Al1 Ge2 Y2 (Immm)
functional: LDA
formation energy: -0.84 eV/atom

tetragonal inverse Heusler Mn₂FeGa
functional: r²SCAN
net magnetic moment: 0.24 μB/atom
measured: Mn2FeGa (tetragonal Heusler (D0_22-type), I4/mmm): saturation moment per atom = 0.1775 μB (5 K, magnetometry)

C1 Mg1 N2 (R3̄m)
functional: r²SCAN+rVV10
density: 2.48 g/cm³
energy above competing phases: -324 meV/atom
cohesive energy: 5.57 eV/atom

BaCmF6 (C2)
functional: r²SCAN
density: 6.77 g/cm³
energy above competing phases: 0 meV/atom
cohesive energy: 5.14 eV/atom

Hf1 K2 Sb2 (Ibam)
functional: r²SCAN
net magnetic moment: 0.00 μB/atom

H1 K1 S1 (R3m)
functional: PBE
volume: 24.1 Å³/atom

F3 Fe1 Na4 O2 (C2/m)
functional: r²SCAN+U
computed band gap: 1.79 eV

C3 Ni2 S6 Ta6 (C2/m)
functional: r²SCAN+rVV10
formation energy: -0.94 eV/atom

Nb1 O3 Rb1 (Imma)
functional: r²SCAN+rVV10
volume: 20.8 Å³/atom
measured: Nb1 O3 Rb1 (P-1): volume = 17.27 Å³/atom (diffraction)

Bi1 O2 (P4₂/mnm)
functional: HSE06
formation energy: -0.77 eV/atom

Co2 Fe2 In1 Sn1 Ti2 (R3̄m)
functional: r²SCAN
volume: 14.2 Å³/atom

O6 Ru2 Sr1 (P3̄1m)
functional: r²SCAN
density: 5.17 g/cm³
energy above competing phases: -48 meV/atom
cohesive energy: 5.16 eV/atom